Simulation summary

C8H8OS2 (P-1)
functional: HISS
remark: doubtful: the cell may not be fully relaxed
calculated energy gap: 3.02 eV

beta-vanadia (P2_1/m), +2% biaxial strain in the (001) plane, other dimensions held
functional: HSE06+D3(BJ)
calculated energy gap: 2.72 eV
experiment: unstrained V2O5 (Pmmn): optical gap = 2.31 eV (powder, diffuse reflectance)

Al1 Mg2 O6 Ta1 (R3)
functional: HSEsol
calculated energy gap: 5.93 eV

Ir9 Ta1 V2 (P4/mmm)
functional: HSEsol
calculated energy gap: 0.00 eV